| formula | space group | case | theory | remark | average volume per atom [Å3/atom] | observed |
|---|---|---|---|---|---|---|
| MoCl3 | R-3c | - | PBE0 | not the ground state | 22.9 | MoCl3 (C2/c): volume 22.32 Å³/atom (diffraction) |
| NiGa2Se4 | I-4 | - | LDA | - | 21.6 | - |
| HfTiCu | I4mm | - | PET-OMat-S (machine-learned potential) | - | 17.1 | - |
| VRuRhPt | Pmmm | - | PET-OMAD-S (machine-learned potential) | - | 13.5 | - |
| LuMnNiGe2 | I-4m2 | - | r2SCAN | doubtful | 16.4 | - |
| Na2Li2CaP2 | R-3m | -0.8% uniaxial deformation along [1-100] | PET-OMAD-S+D3(BJ) (machine-learned potential) | - | 17.9 | - |
| Hf2ZrGa3 | Cmmm | under biaxial strain of +2.25% in the (001) plane | MACE-MPA-0 (machine-learned potential) | - | 19.0 | - |
| LiHg2BSe4 | I-4 | +3% biaxial strain in the (001) plane | WC | - | 23.2 | - |
| L12 FePt3 | Pm-3m | - | r²SCAN+rVV10 | not the ground state | 14.5 | volume 14.42 Å³/atom (diffraction) |
| MgTiNi2 | Fm-3m | - | PET-OMat-S (machine-learned potential) | - | 13.6 | - |
| AlSeF | C2/m | - | HSE06+D3(BJ) | - | 18.3 | - |
| Sn3SeTe2 | P-3m1 | - | r2SCAN | - | 30.5 | - |
| NbSiAs | P4/nmm | - | PET-MAD-S 1.6 (machine-learned potential) | - | 16.2 | volume 16.04 Å³/atom (diffraction) |
| Pt2Ge3S2Se3 | R3m | pressurized to 0.5 GPa | PBEsol | - | 18.6 | - |
| HgO2 | Pa-3 | pressurized to 5 GPa | PBEsol | - | 13.1 | HgO2 (Pbca) at ambient pressure: volume 14.62 Å³/atom (diffraction) |
| Zr2Ti2GeSi | P4mm | -1% biaxial strain in the (001) plane | r2SCAN | - | 17.6 | - |
| MnP-type NiSi | Pnma | under biaxial strain of +4.5% in the (001) plane | r2SCAN | - | 12.4 | unstrained NiSi (Pnma): volume 12.15 Å³/atom (diffraction) |
| Sc2AlN | P63/mmc | - | N12 | - | 15.6 | - |
| AgMg3Zn2 | Amm2 | - | HISS | - | 18.1 | - |
| In3Al4P7 | R3m | - | PBEsol+D3(BJ) | - | 22.2 | - |
| BaAuPb3 | I4mm | - | LDA | - | 30.0 | - |
| Li2MgBr2Cl2 | Cmmm | - | r2SCAN | - | 21.5 | - |
| ScInS2 | R-3m | - | MACE-MPA-0 (machine-learned potential) | - | 23.0 | - |
| YAuNi | Imma | - | r²SCAN+rVV10 | - | 17.7 | - |